DFT results

DFT-PBEsol gives Na₃Ag₂AuF₆ in C2/m (-1.6% isotropic strain within the (001) plane) an E_strain of 1.213 meV per atom and an average in-plane stress (σ_xx + σ_yy)/2 (tensile > 0) of -0.839 GPa.
DFT-PBEsol predicts that WNb₂Mo₃ in Cmmm (remark: without LO-TO splitting) has an ω_max(Γ) of 251 cm⁻¹.
DFT-r2SCAN predicts that CdBeSSe in Pmn2₁ has a theoretical density of 4.623 g/cm3, an average nearest-neighbor distance ⟨d_NN⟩ of 2.239 Å, a lattice parameter a of 3.852 Å, a cell parameter along the b axis of 6.859 Å, a cell parameter along the c axis of 6.320 Å and an average bond length from Be to its 4 closest atoms of 2.249 Å.
DFT-r2SCAN gives BaSnSSe in Pmm2 a hole effective mass m_h* harmonically averaged over directions of 0.192 m_e.
HISS predicts that cubic TiC has a volume of 9.9 Å³/atom. As measured, it has a volume of 10.13 Å³/atom (diffraction).
DFT-PBEsol gives Ti₄Mo in I4/m a ρλ along the c-axis of 5.116 10⁻¹⁶ Ω m².
DFT-PBEsol predicts that MgTiZr2C in P4/mmm (on the lattice of MgScZr2C) has a calculated band gap E_g of 0.00 eV.
PET-OMat-S (machine-learned potential) gives AlSc₂In₂N₅ in Imm2 a lowest ω_opt(Γ) (< 0 if imaginary) of -180.9 cm⁻¹.
DFT-PBEsol gives Zr6FeIn2 in P-62m an elastic stiffness constant C33 of 159.4 GPa, an elastic stiffness constant C44 of 39.42 GPa, a Poisson's ratio ν_H in the Hill approximation of 0.331, a longitudinal wave speed c_L in a polycrystal of 4.650 km/s, a shear sound speed (polycrystalline) of 2.336 km/s and a Debye temperature from elastic constants of 283.9 K.
DFT-PBEsol gives LiTlSSe in Cc a volume of 24.9 Å³/atom.
EAM (force field) gives Au₃CuAg₂ in C2/m (-1.5% axial strain in the [010] direction) an E_strain of 0.549 meV per atom and a uniaxial stress (tension positive) of -0.711 GPa.
GAM gives PbCd₄Te₅ in Imm2 a calculated band gap E_g of 1.04 eV.
MACE-MPA-0 (machine-learned potential) predicts that rutile RuO₂ (+3% (110) biaxial strain, out-of-plane dimension fixed) has an E_strain of 34.57 meV per atom and an average in-plane stress (σ_xx + σ_yy)/2 (tensile > 0) of 16.36 GPa.
DFT-PBEsol predicts that SrFeRhP₂ in I4̄m2 has a density of states within about 0.2 eV of the Fermi energy of 0.426 states/eV per atom, a polycrystalline shear modulus in the Voigt-Reuss-Hill approximation of 55.74 GPa, an E_VRH of 140.4 GPa, an elastic stiffness constant C11 of 228.2 GPa, an elastic stiffness constant C12 of 87.80 GPa and an elastic stiffness constant C13 of 57.21 GPa.
DFT-r2SCAN gives InAl₃N₃As in Pm a formation energy per atom of -0.85 eV/atom.
rev-vdW-DF2 predicts that V₂AgCu in P4mm has a volume of 14.2 Å³/atom.